hexagonal Nb5C6 [P63/mcm] by DFT (r2SCAN) => formation energy -0.24 eV/atom
alpha-GeS, -2% strain applied along the [001] axis by DFT (LDA) (remark: doubtful: the k-points may have missed a band edge, or a crossing of bands) => theoretical band gap 0.51 eV [measured: unstrained GeS (Pnma): band gap 1.59 eV (single crystal, room-temperature absorption)]
orthorhombic MoNiCuAl [Pmmm], (001) biaxial strain, ε = +0.5% by DFT (PBEsol) => lattice constant a 3.676 Å, lattice constant b 3.716 Å, lattice constant c 3.775 Å, density 7.897 g/cm³, mean distance to the nearest neighbour 2.613 Å, shortest distance from Cu to its first shell of neighbours 2.613 Å
rhombohedral CaPbPt3O8 [R3m], +3% strain applied along the [11-20] axis by HSE06@PBE => theoretical smallest direct gap 1.772 eV
HgSO4 [F-43m], at 6 GPa by DFT (PBEsol) => electron effective mass 0.47 m_e
monoclinic WV3Si2Ge2 [Pm] by DFT (LDA) => theoretical band gap 0.00 eV
trigonal ordered MoS1.75Se0.25 [P3m1], (0001) biaxial strain, ε = -1.5% by DFT (LDA) => hole mass (harmonic mean over directions) 1.042 m_e
CaZnC2O6 [R-3] by r2SCAN+D3(BJ)-ATM => electron effective mass 1.01 m_e